Computed values

Calculations on the (201) facet of calcium lutetium oxide (CaLu₂O₄) (space group Pnma) with r2SCAN+rVV10 (remark: may be polar) yield a surface energy per unit area of 1.58 J m⁻². With r²SCAN, we obtain for the (110) facet of TiCu₂ intermetallic (space group Cmcm) a surface energy per unit area of 2.12 J m⁻². Calculations on Ba₈Ca₈F₅₆Mo₇Te (space group P1) with r2SCAN+U yield a calculated band-gap energy of 1.50 eV. Calculations on the (110) surface of Ni3Rh2 (space group Immm) (slab: large) with RPBE yield a RPBE ΔE_ads(*S) of -1.791 eV. With r²SCAN, we obtain for magnesium tantalum nitride (Mg₂TaN₃) (space group C2/m) a modulus of elasticity in shear of 149 GPa and a modulus of elasticity of 358 GPa. Calculations on NdPt intermetallic (space group Cmcm) with r²SCAN yield a modulus of elasticity in shear of 32 GPa and a modulus of elasticity of 86 GPa. Calculations on PbLaO2Cl (space group I4mm) with HSE yield a calculated band-gap energy of 3.98 eV. Calculations on potassium strontium niobium chloride (K₂SrNb₆Cl₁₈) (space group R3̄) with HSE yield a calculated band-gap energy of 1.64 eV. Calculations on Mg(IO₃)₂ (magnesium iodate) (space group P2₁) with HSE yield a calculated Eg (direct) of 5.11 eV. With r2SCAN+rVV10, we obtain for scandium gallium sulfide (Sc₂GaS) (space group P6₃/mmc) an elongation of the equilibrium crystal shape of 1.53, an equilibrium crystal shape (ECS) flatness of 1, a surface area fraction of the dominant form on the equilibrium crystal shape of 52 %, an average surface energy of the equilibrium crystal shape of 1.15 J m⁻², an energy of formation of a 5 nm nanocrystal of -1.174 eV per atom and an equilibrium crystal shape (ECS) sphericity Ψ of 0.93. Calculations on gadolinium manganese germanide (GdMn₂Ge₂) (space group I4/mmm) with r²SCAN yield a modulus of elasticity in shear of 52 GPa and a modulus of elasticity of 130 GPa. With r²SCAN, we obtain for hafnium zinc boride (Hf₆Zn₆B) (space group Fd3̄m) (no spin) an atomic volume of 16.9 Å^3/atom. With r²SCAN, we obtain for the (112) surface of Ca2Pd2Ag (space group Immm) an OH adsorption energy (r2SCAN) of -1.61 eV, an OOH adsorption energy (r2SCAN) of 1.71 eV and a r2SCAN adsorption energy difference (OH minus OOH) of -3.32 eV. Calculations on CaO₃Sb (space group P2₁/c) with r²SCAN yield a density of 5.24 g/cm³, an energy relative to competing phases of 140 meV per atom and a cohesive energy of 4.83 eV per atom. Calculations on the (021) facet of potassium copper indium selenide (KCuIn₂Se₄) (space group Cmcm) with r2SCAN+rVV10 (remark: perhaps lowered by a distortion) yield a surface energy per unit area of 0.37 J m⁻². Calculations on sodium indium sulfide (NaInS₂) (space group R3̄m) with HSE06+D3 yield a ΔHf of -1.10 eV per atom. With r2SCAN+rVV10, we obtain for AgAsPPr (space group P2₁/m) a density of 6.87 g/cm³, an energy relative to competing phases of 16 meV per atom and a Fermi-level density of states of 0.09 per eV per atom. Calculations on As₄GeSiZn₂ (space group I4̄) with HSE yield a calculated band-gap energy of 1.42 eV. Calculations on Sr₂Sn intermetallic (space group Pnma) with HSE yield a calculated band-gap energy of 0.59 eV. With DD-RSH-CAM with spin-orbit coupling, we obtain for Zn2AsN3 (space group Cmc21) a calculated energy by which the lowest direct gap exceeds the band gap with the DD-RSH-CAM functional of 0.10 eV. Calculations on a neutral missing O atom (v_O) in La(HCO₂)₃ (lanthanum formate) (space group R3m) with r²SCAN yield a total magnetic moment change ΔM upon vacancy formation of 0.00 μ_B. With r²SCAN, we obtain for MgCr₂S₄ (magnesium thiochromite) (space group Fd3̄m) a calculated band-gap energy of 1.71 eV. Calculations on lanthanum germanide (LaGe₃) (space group R3̄m) with r2SCAN+rVV10 yield a magnetization M of 0.00 μB per atom. With r²SCAN, we obtain for CsFe2S3 (space group Cmcm) a ΔHf of -0.96 eV per atom. Calculations on Fe₄Ni₁₅Sn intermetallic (space group P4/mmm) with r²SCAN yield a density of 9.06 g/cm³, an energy relative to competing phases of 13 meV per atom, a cohesive energy of 4.68 eV per atom and a Fermi-level density of states of 0.56 per eV per atom. Calculations on the (110) surface of Al8SbAs7 (space group F-43m) with r²SCAN yield a surface energy per unit area of 0.80 J m⁻². Calculations on ordered Hf₀.₅Ti₀.₅N (space group R3̄m) with r²SCAN yield a density of 9.95 g/cm³, an energy relative to competing phases of 41 meV per atom, a cohesive energy of 7.05 eV per atom and a Fermi-level density of states of 0.39 per eV per atom. Calculations on Mn₅Ga₃ intermetallic (space group P4/mmm) with r²SCAN yield a ΔHf of -0.19 eV per atom. With r2SCAN+rVV10, we obtain for BaFMnP (space group P4/nmm) an atomic volume of 20.3 Å^3/atom. In the lab, BaFMnP (P4/nmm) shows a volume of 20.75 Å³/atom (293 K, diffraction). Calculations on lead tungsten oxide (Pb₂WO₅) (space group C2/m) with DD-r2SCANH with spin-orbit coupling yield a smallest vertical gap relative to the band gap Eg, both from DD-r2SCANH of 0.41 eV. Calculations on Sr₈HgBi₅ intermetallic (space group I4̄) with DFT-LDA yield a modulus of elasticity in shear of 15 GPa and a modulus of elasticity of 40 GPa. With the study of adsorption in HSE06+D4 (starting from r2SCAN+rVV10's structures), we obtain for the (010) surface of CuPtSbS2 (space group Cmc21) an adsorption energy E_ads of CO calculated using HSE06 with the D4 dispersion correction of -0.78 eV.